- BaSrRh6Zn4 (space group P6/mmm): r2SCAN volume per atom 17.7 Å^3/atom
- strontium aluminum gallium arsenide (Sr6Al3GaAs8) (space group P1, triclinic): PBEsol volume per atom 26.4 Å^3/atom
- zirconium sulfide (ZrS2) (space group Fd-3m, cubic): HSE06 volume per atom 23.8 Å^3/atom
- BAl4PSb2As2 (space group Pm): PBEsol volume per atom 22.8 Å^3/atom
- zirconium titanium silicide (ZrTi3Si2) (space group Fmm2, orthorhombic): r2SCAN volume per atom 16.5 Å^3/atom
- MoSi2 (space group Pnma): PET-OMAD-S (machine-learned potential) volume per atom 13.9 Å^3/atom [expt.: MoSi2 (I4/mmm): volume 13.42 Å³/atom (diffraction)]
- lanthanum titanium oxide (La2Ti2O7) (space group C2/m, monoclinic): MACE-MPA-0 (machine-learned potential) volume per atom 16.9 Å^3/atom [expt.: La2Ti2O7 (P21): volume 12.65 Å³/atom (diffraction)]
- Sc-Zr-Rh compound Sc4ZrRh5 (space group P4/mmm, tetragonal): MACE-MPA-0 (machine-learned potential) volume per atom 17.1 Å^3/atom
- tantalum niobium nitride (Ta7NbN8) (space group P-6m2, hexagonal): PET-OMat-S (machine-learned potential) volume per atom 10.8 Å^3/atom
- Zr-V-Cu compound Zr2VCu3 (space group R-3m, rhombohedral): r2SCAN volume per atom 15.7 Å^3/atom
- AsGa6PSb4 (space group C2, monoclinic): PET-OMat-S (machine-learned potential) volume per atom 27.2 Å^3/atom
- L12 TiCo3 (space group Pm-3m): PET-OMat-S (machine-learned potential) volume per atom 11.4 Å^3/atom [expt.: volume 11.38 Å³/atom (diffraction)]
- rubidium yttrium scandium sulfide (Rb2YScS4) (space group P-3m1, trigonal): HSE06 volume per atom 25.8 Å^3/atom
- niobium vanadium tungsten carbide (Nb2VWC3) (space group R3m, rhombohedral): PET-MAD-S 1.6 (machine-learned potential) volume per atom 11.6 Å^3/atom
- Sc2PdZn6 (space group C2/m): PBEsol volume per atom 15.8 Å^3/atom
- Ca-Cu-Bi compound CaCuBi (space group P-62m, hexagonal): PET-MAD-S 1.6 (machine-learned potential) volume per atom 23.6 Å^3/atom